Task: estimate the r2SCAN meta-GGA result for Ga5BN4As2 [P3m1].
Answer: volume 13.5 Å³ per atom

Q: What does SCAN give for MgZnO2 [R3m] (at 6 GPa)?
A: The calculated smallest direct gap is 2.184 eV.
Experimentally, MgZnO2 (alloy, P63mc) has a band gap of 4.5 eV (film).

Q: What does BLYP give for Ti3Zr2HfN6 [C2/m, no. 12] (ε_biax = -0.5% in the (001) plane)?
A: The density of states within about 0.4 eV of the Fermi level is 0.436 states/eV per atom.

Task: estimate the DFT (PBE) result for PbGeSi4N8 [Pm, no. 6].
Answer: bulk modulus 155 GPa

Task: estimate the PBE+D3(BJ) result for ordered AlTe0.5Se0.25S0.25 [P3m1, no. 156].
Answer: lattice constant a 3.855 Å, lattice constant c 16.46 Å, density 3.716 g/cm³, mean distance to the nearest neighbour 2.518 Å, shortest distance from Se to its first shell of neighbours 2.488 Å and longest distance from Se to its first shell of neighbours 2.488 Å

Q: What does GLLB-SC give for Cu2AuI3 [P3m1, no. 156] (uniaxial [11-20] strain of +2.4%, laterally clamped)?
A: The mean electron effective mass is 0.14 electron masses.

Task: estimate the DFT-LDA result for ScInGa2O6 [R3] (remark: doubtful: it includes the strain energy of another functional's geometry).
Answer: formation energy -2.46 eV per atom

Q: What does DFT (PBEsol) give for NbRuO4 [I-4m2, no. 119] (remark: without LO-TO splitting)?
A: The highest zone-center phonon frequency is 607 cm⁻¹.

Task: estimate the r2SCAN+rVV10 result for Al4NPAs2 [Cm] (+3% biaxial strain in the (001) plane, other dimensions held).
Answer: calculated band gap 0.17 eV

Task: estimate the revTPSS result for Ti3Mo3Si5 [Cm] (at 3 GPa).
Answer: density of states within about 0.4 eV of the Fermi level 0.644 states/eV per atom

Task: estimate the DFT (PBEsol) result for AgBSi [P63/mmc, no. 194] (at 7.5 GPa).
Answer: change in volume -5.750 %

Task: estimate the DFT (PBEsol) result for tetragonal WO3 [P4/ncc] (+3% uniaxial strain along [110]).
Answer: volume 14.1 Å³ per atom
Experiment gives unstrained WO3 (P4/ncc) a volume of 13.74 Å³/atom (diffraction).